First-principles data

ErPdBi [F-43m, cubic] by r2SCAN+rVV10 → lattice constant a 6.601 Å; vs measured: a = 6.595 Å (300 K, powder X-ray diffraction)
thiospinel zinc thiochromite by PBE+U → lattice constant a 10.108 Å; vs measured: a = 9.983 Å (cubic spinel, powder, 300 K, X-ray diffraction)